Simulation summary

Ga6Al2P3As5 (space group Pm) / DD-RSH-CAM / calculated width of the largest electronic gap close to E_F: 1.941 eV / calculated highest occupied to lowest unoccupied eigenvalue gap: 1.941 eV
ZnMoF6 (space group No. 12), 2D form, 2 ML / DFT (r2SCAN) / magnetization M: 0.2 μB/atom
silver aluminium sulfide (space group No. 156), Bi substituting for S (Bi_S) (4-fold site), 12.5% Bi substitution / PBE0 (remark: doubtful) / total spin magnetic moment of the cell: 0.000 μB / maximum site-projected spin moment: 0.000 μB
Zr3GaO (space group Cmcm) / DFT (PBEsol) / density of states within about 0.4 eV of the Fermi energy: 0.568 states/eV per atom
Sr3Ti2RhO9 (space group No. 164), vanadium substituting for Ti, 1/6 substitution / DFT (PBEsol) / substitutional energy: 1.4 eV
Au2Ag (space group I4/mmm) / hybrid DFT (HSE06) (remark: doubtful) / density of states within about 0.4 eV of the Fermi energy: 0.244 states/eV per atom
Hf2ZrS3Se3 (space group No. 146) / HSE06+D3 / V/N: 24 Å^3/atom
Mo2RuTe4 (space group P-1), (100) surface, 13.8 Å film / HSEsol / E_vac − E_CBM: 4.3 eV
La6Bi3SbTe2 (space group No. 12), neutral La vacancy defect (Vac_La) (next to 3 Bi and 3 Te), supercell size: 36 atoms, reference: pure elements / hybrid DFT (HSE06) (remark: doubtful: it includes the strain energy of another functional's geometry) / formation enthalpy: 2.9 eV
CaIrFeGe2 (100) surface (space group No. 119), 4.1 Å slab / DFT (PBEsol) / vacuum work function: 4.0 eV
Si5C (space group No. 36), neutral F interstitial (F_i), C-rich environment, 60 atoms per supercell / DFT (PBEsol) / formation enthalpy: -3.3 eV
wolframite-type magnesium molybdate (001) surface, 7.3 Å slab / DFT (PBEsol) / calculated bandgap energy: 2.5 eV [experiment: MgMoO4 (C2/m): optical gap = 4.97 eV (the energy at which the edge's Urbach tails converge, from 100 to 500 K, by optical absorption, on a single crystal)]